Calculated properties

Within rev-vdW-DF2, tetragonal Ba2 O6 Sn1 Ti1 (P4/mmm) (+2.4% uniaxial deformation along [001]) is found to have a theoretical smallest direct gap of 2.769 eV. Hf3ZrS5Se3 (Pm) (+3% uniaxial strain along [100]) was studied in GLLB-SC, where its theoretical smallest direct gap equals 1.277 eV. A nanosheet of Cd1 O6 Pb5 (in-plane uniaxial ε = -0.5%, ⊥ shortest lattice translation) was studied in revPBE, where its theoretical smallest direct gap equals 2.404 eV. CdZnTe2 (R3m) (+1.12% shear strain between [1-100] and [11-20]) was studied in HSE06@PBE, where its theoretical smallest direct gap equals 1.507 eV. Measurements on Nb1 O6 Pb2 Sc1 (alloy, Pm-3m) find a band gap of 3.2 eV (optical absorption edge). orthorhombic Nb1 O6 Pb2 Sc1 (Pmm2) was studied in PBE, where its theoretical smallest direct gap equals 2.291 eV. ScInTe3 (P3m1) was studied in PBE+D3(BJ), where its theoretical smallest direct gap equals 0.537 eV. rhombohedral C2 Si1 Ti1 (R3m) (lattice fixed to that of HfSiC2) was studied in PBE0, where its theoretical smallest direct gap equals 2.863 eV. Within r2SCAN, calcite-type CdCO3 is found to have a theoretical smallest direct gap of 4.142 eV. Within PBEsol, tetragonal Al1 La2 O6 Sc1 (P4/mmm) (at 4 GPa) is found to have a theoretical smallest direct gap of 2.774 eV. trigonal ordered SnS0.5Se1.5 (P3m1) (at 3 GPa) was studied in r²SCAN+rVV10, where its theoretical smallest direct gap equals 1.079 eV. Within PBEsol, monoclinic Ge1 N2 O1 Si1 (Cm) (biaxially strained by -0.75% in the (100) plane) is found to have a theoretical smallest direct gap of 4.074 eV. Within LDA, rhombohedral Ga1 In1 S1 Se1 (R3m) (+1.5% uniaxial deformation along [11-20]) is found to have a theoretical smallest direct gap of 0.543 eV. Within PBE+D3(BJ), monoclinic Al1 Ga1 In1 N3 (Cc) (biaxially strained by +2.4% in the (100) plane) is found to have a theoretical smallest direct gap of 1.429 eV. Within GW (G0W0@PBE), rhombohedral ordered AlP0.75As0.25 (R3m) (sheared by +4.5% between the [0001] and [11-20] axes) is found to have a theoretical smallest direct gap of 2.771 eV. In the lab, ZrO2 (P21/c) shows a smallest direct gap of 5.3 eV (monoclinic, electron energy loss spectroscopy). m-ZrO2 was studied in AM05, where its theoretical smallest direct gap equals 3.775 eV. Within HSE06@PBE, spinel Y2CdS4 (Fd-3m) (biaxially strained by +1% in the (001) plane) is found to have a theoretical smallest direct gap of 2.119 eV. hexagonal C2 Ga1 Nb1 (P63mc) (biaxially strained by -1.5% in the (11-20) plane) was studied in HSE06@PBE, where its theoretical smallest direct gap equals 1.277 eV. Within rVV10, trigonal ordered InSe0.75S0.25 (P3m1) is found to have a theoretical smallest direct gap of 0.340 eV. Within PBEsol, monoclinic Al1 Ga2 N4 Sc1 (Pm) is found to have a theoretical smallest direct gap of 2.643 eV. Within GW (G0W0@PBEsol), TlScS2 (P63/mmc) (+2% biaxial strain in the (0001) plane, other dimensions held) is found to have a theoretical smallest direct gap of 2.938 eV. trigonal Al1 O3 Y1 (P3m1) was studied in PBE0@PBE, where its theoretical smallest direct gap equals 5.428 eV. A nanosheet of Hf1 S2 (ε = +2% along the shortest lattice translation, zero transverse strain) was studied in HSEsol, where its theoretical smallest direct gap equals 2.812 eV. Within GFN1-xTB (tight binding), monoclinic ordered MoS0.75Se1.25 (Pm) (-0.5% uniaxial deformation along [100]) (remark: doubtful: it relaxed to a cell whose proportions differ from the given one's by over 8%) is found to have a theoretical smallest direct gap of 1.183 eV. Within r2SCAN, tetragonal Au4 S4 Ti1 (I-42m) (remark: doubtful: the gap is so narrow that the bands may be crossed or inverted) is found to have a theoretical smallest direct gap of 0.365 eV. Experiment gives Nb1 O4 Sc1 (monoclinic wolframite-type, P2/c) a band gap of 4.8 eV (powder, UV-vis diffuse reflectance). Within PW91, tetragonal Nb1 O4 Sc1 (P-4m2) is found to have a theoretical smallest direct gap of 2.183 eV. Measurements on unstrained CuAlS2 (chalcopyrite, I-42d) find a band gap of 3.49 eV (direct). Within GLLB-SC, chalcopyrite CuAlS2 (+1% uniaxial deformation along [001]) is found to have a theoretical smallest direct gap of 3.620 eV. Within PBE0, 3R-CuInO2 (biaxially strained by +0.75% in the (0001) plane) is found to have a theoretical smallest direct gap of 3.123 eV. In experiments on unstrained CdSe (zinc blende, F-43m), the band gap is 1.71 eV. CdSe (F-43m) (on the lattice of CdS) was studied in HSE06@PBE, where its theoretical smallest direct gap equals 1.692 eV. PbZn3SeSTe2 (Cm) (on the lattice of CdZn3SeSTe2) was studied in PBE0, where its theoretical smallest direct gap equals 2.571 eV. Within PBE, tetragonal O6 Sn1 Sr1 Ti2 (P4/mmm) is found to have a theoretical smallest direct gap of 1.702 eV. orthorhombic Al1 B2 Ga2 N5 (Imm2) (biaxially strained by -2.4% in the (001) plane) was studied in r2SCAN, where its theoretical smallest direct gap equals 3.518 eV. In experiments on WS2 (P63/mmc), the smallest direct gap is 1.97 eV (roughly, as the A exciton's energy, at an unstated temperature, by spectroscopic ellipsometry, on exfoliated multilayer flakes). WS2 (P63/mmc) (at 3 GPa) was studied in GFN1-xTB (tight binding), where its theoretical smallest direct gap equals 2.140 eV.